DFT results

[GW (G0W0 from PBE)] Ga1 In1 Se2 (space group R3m): computed VBM–CBM gap = 1.11 eV
[LDA+SOC] Au3 Rb1 Se2 (space group P-3m1), +2.4% biaxial strain parallel to (0001): computed VBM–CBM gap = 1.08 eV
[HSE] Hf1 O6 Pb2 Ti1 (space group P4/mmm): computed VBM–CBM gap = 2.84 eV
[r²SCAN+D4] Al1 In1 O3 (space group R3c), -2% biaxial strain parallel to (0001): computed VBM–CBM gap = 3.06 eV
[r²SCAN] Pt1 Se2 (space group P-3m1), with the lattice vectors of PtS2: computed VBM–CBM gap = 0.00 eV [experiment: Pt1 Se2 (1T, P-3m1): band gap 0.62 eV (film, bilayer, scanning tunneling spectroscopy)]
[GGA-PBE] Co1 O2 Zn1 (space group P1): computed VBM–CBM gap = 0.00 eV
[HSE06@PBE] In2AlBP4 (space group Cm): computed VBM–CBM gap = 0.89 eV
[GGA-PBE] Ga3 H2 N3, isolated sheet: computed VBM–CBM gap = 0.98 eV
[HSE] spinel ZnGa2O4 (space group Fd-3m): computed VBM–CBM gap = 4.33 eV
[GGA-PBEsol] In2MnSnTe4 (space group I-42m): computed VBM–CBM gap = 0.00 eV
[HSE03] S1 Se1 Sn1 (space group P3m1): computed VBM–CBM gap = 1.03 eV [experiment: S1 Se1 Sn1 (alloy, P-3m1): band gap 1.59 eV (nanostructure, diffuse reflectance)]
[GW (G0W0 from LDA)] 2H-AlN, -1.6% biaxial strain parallel to (0001): computed VBM–CBM gap = 6.41 eV [experiment: unstrained AlN (2H, P63mc): band gap 6.2 eV (300 K)]
[HSE06@PBE] cubic perovskite LiBaF3: computed VBM–CBM gap = 8.80 eV [experiment: band gap 9.8 eV]
[HSE06@PBE] KBr2Cl (space group P4/mmm): computed VBM–CBM gap = 2.76 eV
[rev-vdW-DF2] Pd4 Se5 Te5 Zr1 (space group P3m1): computed VBM–CBM gap = 0.00 eV
[HSE06@PBE] pyrochlore Ca2Ta2O7, ε_biax = +1.5% in the (111) plane, all other strains zero: computed VBM–CBM gap = 4.29 eV
[GW (G0W0 from PBE)] As1 Fe1 S1 (space group P2_1/c): computed VBM–CBM gap = 0.92 eV [experiment: band gap 0.78 eV]
[GGA-PBE] Co2 Mo2 Ni1 Si4 (space group P3m1), ε_biax = +3% in the (0001) plane, all other strains zero: computed VBM–CBM gap = 0.00 eV
[PBE+D3(BJ)] As1 Sb1 Se2 Te1 (space group R3m) (remark: doubtful): computed VBM–CBM gap = 0.28 eV
[GW (G0W0 from PBE)] KTaO3 (space group Pm-3m), +1% biaxial strain in the (001) plane: computed VBM–CBM gap = 3.07 eV [experiment: KTaO3 (Pm-3m): band gap 3.5 eV (n-type)]
[revTPSS] Co2 Ge1 Si1 (space group P4/mmm), at a pressure of 8 GPa: computed VBM–CBM gap = 0.00 eV
[DFT-LDA] Ge2 Sb1 Sc1 Te5 (space group P3m1): computed VBM–CBM gap = 0.42 eV
[GGA-PBEsol] As1 Ga1 P1 Tl1 (space group Pmm2), +1.5% biaxial strain parallel to (001): computed VBM–CBM gap = 0.00 eV
[GW (G0W0 from LDA)] tetragonal perovskite PbTiO3: computed VBM–CBM gap = 3.53 eV
[GLLB-SC] Bi1 Na1 S2 (space group R-3m), -0.5% biaxial strain parallel to (0001): computed VBM–CBM gap = 2.87 eV [experiment: Bi1 Na1 S2 (alloy, Fm-3m): band gap 1.4 eV (nanostructure, optical absorption)]
[HSE] I6 Rb2 Sn1 (space group Fm-3m), +2.4% biaxial strain parallel to (001): computed VBM–CBM gap = 0.91 eV
[DFT-LDA] Cu1 Se1 Te1 V1 (space group Pmm2): computed VBM–CBM gap = 0.00 eV
[GGA-PBE] Hf1 N2 W1 (space group P-6), ε_biax = -2.25% in the (0001) plane, all other strains zero: computed VBM–CBM gap = 0.00 eV
[DFT-LDA] YNbO4 (space group P-4m2): computed VBM–CBM gap = 1.61 eV [experiment: YNbO4 (C2/c): optical gap 4.1 eV (absorbance spectrum)]
[GGA-PBE] ZnS (space group P3m1): computed VBM–CBM gap = 2.23 eV [experiment: ZnS (sphalerite, F-43m): band gap 3.6 eV]
[RPBE] RuNiAl2 (space group P4/mmm): computed VBM–CBM gap = 0.00 eV
[GFN1-xTB (tight binding)] moissanite-6H (SiC), [11-20]–[0001] shear strain: +5.4%: computed VBM–CBM gap = 2.14 eV [experiment: unstrained SiC (6H, P63mc): band gap 3.03 eV]